Simulation summary

With r2SCAN, we obtain for Ni3Cu2Zn2 [#12] a formation energy of -0.07 eV/atom. With r2SCAN+rVV10, we obtain for In2GaPuI6 [#146] a mean electron effective mass of 9.90 m_e. Calculations on Co7(TeO3)4Br6 [#15] with r2SCAN+U yield a nearest neighbours (Te–O) of 1.86 Å, a nearest neighbours (Co–O) of 1.96 Å and a nearest neighbours (Co–Br) of 2.55 Å. Calculations on Mn2TaGa [#123] with r2SCAN yield a field gradient Vzz (Mn) of -1.50 ×10²¹ V/m², a field gradient's asymmetry (Mn) of 0.00, a quadrupole coupling size (Mn) of 11.9 MHz, a highest NQR line (Mn) of 3.58 MHz, a field gradient Vzz (Ta) of 13.2 ×10²¹ V/m² and a field gradient's asymmetry (Ta) of 0.00. With r2SCAN+rVV10, we obtain for C9H18CoN3OS2 [#2] an energy above hull of 215 meV/atom, a cohesive energy of 4.24 eV/atom and a density of 1.74 g/cm³. Calculations on CaAtBr [C2/m] with r2SCAN+rVV10 yield a mean Bader basin volume (Ca) of 14.4 Å³, a mean Bader basin volume (At) of 57.4 Å³ and a mean Bader basin volume (Br) of 41.6 Å³. Calculations on Y2MgGa2 [#127] with r2SCAN yield a bulk modulus of 67 GPa. With r2SCAN, we obtain for FeNiGe [#11] a states at the Fermi level of 0.41 per eV per atom. With r2SCAN, we obtain for strontium yttrium tantalate (Sr2YTaO6) [#225] a distance to the next valence band of 0.00 eV. With r2SCAN, we obtain for MnFe2Sn3 [Cmmm] an electrons per atom (filled shells, Sn 5p) of 2.9 and a band centre from the Fermi level (filled shells, Sn 5p) of -3.49 eV. With r2SCAN, we obtain for Sr2Zn3GaSn4 [#115] an interband ε2 (3 eV) of 22 and an interband ε2 (5 eV) of 4.8. With r2SCAN+rVV10, we obtain for germanium monosulfide (GeS) [#38] a volume of 21.4 Å³/atom. In experiments on GeS (Pnma), the volume is 20.48 Å³/atom (diffraction). With r2SCAN, we obtain for strontium pyroborate (Sr2B2O5) [#2] a mean Bader charge (Sr) of 1.66 e, a mean Bader charge (B) of 2.40 e and a mean Bader charge (O) of -1.62 e. With r2SCAN, we obtain for VRhIr6 [#123] a states at the Fermi level per eV per atom of its element (V 3d) of 0.70, a states at the Fermi level per eV per atom of its element (Rh 4d) of 1.33 and a states at the Fermi level per eV per atom of its element (Ir 5d) of 0.74. Calculations on Ca2CoSbO6 [#14] with r2SCAN+U yield a density of 5.12 g/cm³. With r2SCAN, we obtain for Sr2MgAl [#123] an electrons per atom (filled shells, Al 3p) of 2.9 and a band centre from the Fermi level (filled shells, Al 3p) of -1.04 eV.